DFT results

Within DFT-HSE06, AgRbCsAsCl6 in F-43m, No. 216 is found to have a computed smallest direct gap of 3.245 eV.
Within DFT-PBE, HfZrSi2 in Pmm2 is found to have a density of states within about 0.4 eV of the Fermi energy of 0.406 states/eV per atom.
Ge3Si3C2 in Pmm2 (+3.6% biaxial strain in the (001) plane) was studied in DFT-PBEsol (remark: doubtful), where its strain energy per atom equals 21.43 meV atom⁻¹.
CrGe2S3 in Immm (+2.4% uniaxial strain along [001]) was studied in DFT-PBEsol, where its distance from Ge to its farthest first-shell neighbor equals 2.758 Å and its mean lateral strain ε_lat equals -0.792 %.
ordered Ge0.0625Si0.9375 in Amm2, No. 38 (+0.5% isotropic strain within the (010) plane) was studied in CHGNet 0.3.0 (machine-learned potential), where its strain energy per atom equals 0.307 meV atom⁻¹ and its average in-plane stress (σ_xx + σ_yy)/2 (tensile > 0) equals 0.509 GPa.
Within DFT-PBEsol, ordered SrHf0.5Ti0.5O3 in P4/mmm, No. 123 (P = 3 GPa) is found to have a relative volume variation of -1.611 %.
Within DFT-PBEsol, Fe (iron) in Fm-3m, No. 225 (ferromagnetic configuration) is found to have a unit-cell parameter a of 3.421 Å, a density of 9.261 g/cm^3 and an average distance from each atom to its closest neighbor of 2.419 Å. Experiment gives Fe (Fm-3m) a = 3.591 Å (diffraction). Experiment gives Fe (bcc, Im-3m) a density of 7.874 g/cm³ (293 K).
Within DFT-r2SCAN, SnGeO4 in Cmmm is found to have a bulk modulus of 230 GPa.
Within PBE+U, Mn6Cr2KO16 in P-1, No. 2 is found to have a mean atomic volume of 12 Å^3/atom.
Co2PtPdO4 in C2/m, No. 12 (+3% isotropic strain within the (100) plane) was studied in DFT-PBEsol, where its unit-cell parameter a equals 11.72 Å, its unit cell dimension b equals 2.897 Å, its c-axis lattice parameter equals 5.010 Å, its density equals 9.538 g/cm^3, its average distance from each atom to its closest neighbor equals 1.924 Å and its shortest Co–neighbor distance in the first coordination shell equals 1.904 Å.
SnVS3Se in P3m1, No. 156 was studied in DFT-r2SCAN (remark: doubtful: it includes the strain energy of another functional's geometry), where its formation enthalpy equals -0.7 eV/atom.
Within vdW-DF-C09, CaAl2Si2 in P-3m1 is found to have a density of states within about 0.2 eV of the Fermi energy of 0.138 states/eV per atom.
GaNa2 in I4/mcm, No. 140 (using the Na2Au cell parameters) was studied in DFT-PBE (remark: doubtful), where its density of states within about 0.2 eV of the Fermi energy equals 0.451 states/eV per atom.
Within DFT-PBE, ordered Ga0.5Al0.5N in P3m1, No. 156 (-1% isotropic strain within the (0001) plane) is found to have an average electron effective mass of 0.23 m0.
Within MACE-MPA-0 (machine-learned potential), FeLi6Cl8 in Fm-3m, No. 225 is found to have a G_VRH of 17.50 GPa, a Hill-averaged Young's modulus of 44.43 GPa, an elastic tensor component C11 of 49.59 GPa, an elastic tensor component C12 of 23.33 GPa, an elastic tensor component C44 of 21.22 GPa and a ν_H of 0.269.
Within optB88-vdW, Hf5S7Se3 in P3m1 (remark: doubtful: the gap is so narrow that the bands may be inverted) is found to have a hole effective mass (harmonic mean over directions) of 0.261 m0.